Computed values

Formula	Space group	Case	Functional	Remark	Calculated band gap [eV]	measured
2H-SiC	P63mc	-0.8% biaxial strain in the (0001) plane	r2SCAN	-	2.58	unstrained SiC (2H, P63mc): band gap = 3.2 eV
trigonal YOF	-	at p = 2.5 GPa	PBEsol	-	5.00	YOF (R-3m) at ambient pressure: band gap = 7.2 eV (powder)
rocksalt KF	-	-	WC	-	6.20	band gap = 10.8 eV (rock salt, mostly low-temperature values)
NaMgAs	P4/nmm	-	HSE06@PBE	-	1.74	-
AlBP2	P-4m2	-	HSE06@PBE	-	1.37	-
CaSn2Sb2	P-3m1	-	TPSS	-	0.00	-
LiTlSe2	I-42d	-	HSE06	-	1.69	-
Ta3Sb	Pm-3n	-	PW91	-	0.00	band gap = 0 eV (a metal, no gap)
diamond-cubic Ge	Fd-3m	at 3 GPa	GFN1-xTB (tight binding)	-	0.00	-
Cs2HgO2	I4/mmm	-	PBEsol	-	2.13	-
C15 ZrW2	-	(110) biaxial strain, ε = +1%	AM05	-	0.00	unstrained ZrW2 (Fd-3m): band gap = 0 eV (a metal, no gap)
AlH3	R-3c	at p = 10 GPa	PBEsol	-	2.56	AlH3 (R-3c) at ambient pressure: optical gap = 3.72 eV (powder, UV-vis diffuse reflectance absorption edge)
ZnSiN2	R3m	-4.5% biaxial strain in the (0001) plane, other dimensions held	HSE06@PBE	-	2.14	-
clausthalite (PbSe)	-	at p = 6 GPa	PBE	doubtful: so small a gap may close between the k-points	0.08	PbSe (Fm-3m) at ambient pressure: band gap = 0.28 eV (300 K)
cristobalite-type BPO4	I-4	-	PBE	-	7.39	-
TiHfC2	I41/amd	keeping the TiTaC2 lattice	PBE	-	0.00	-
K3AgCl4	Pm-3m	-	r2SCAN	-	2.44	-
BN	F-43m	ε_[110] = -3%, uniaxial	HSE06@PBE	-	5.57	unstrained BN (cubic, F-43m): band gap = 6.4 eV
TaVN	P4/nmm	-	PBE	-	0.00	-
In4P3As	P-43m	-	LDA	-	0.34	-
B1 CsH	-	-	HSE06	-	2.80	band gap = 4.4 eV (at zero pressure)
YScN2	P3m1	-	rSCAN	-	1.58	-
SrAl4	I4/mmm	keeping the SrGa4 lattice	PBEsol	-	0.00	-
rocksalt MgO	-	(111) biaxial strain, ε = +2%	PBE+D3(BJ)	-	4.33	unstrained MgO (Fm-3m): band gap = 7.8 eV
D022 NbPd3	-	-	PBEsol+SOC	-	0.00	-
C15 LaPt2	Fd-3m	-	WC	-	0.00	band gap = 0 eV (a metal, no gap)
RuAl2	P4/mmm	-	PBEsol	-	0.00	RuAl2 (Fddd): band gap = 0.3 eV (polycrystal, 95% dense, Arrhenius fit of resistivity above 500 K)
hexagonal NbB2	-	ε_[11-20] = -2%, uniaxial	PBEsol	-	0.00	unstrained NbB2 (AlB2 type, P6/mmm): band gap = 0 eV (a metal, no gap)
NaZn2	Fd-3m	-	r2SCAN	-	0.00	-
ZrCd2Al	Fm-3m	-	PBEsol+SOC	-	0.00	-
vacancy-ordered double perovskite Rb2PdBr6	Fm-3m	-	HSE06@PBE	-	1.43	-
chalcopyrite LiGaTe2	-	-	HSE06	-	2.52	band gap = 2.41 eV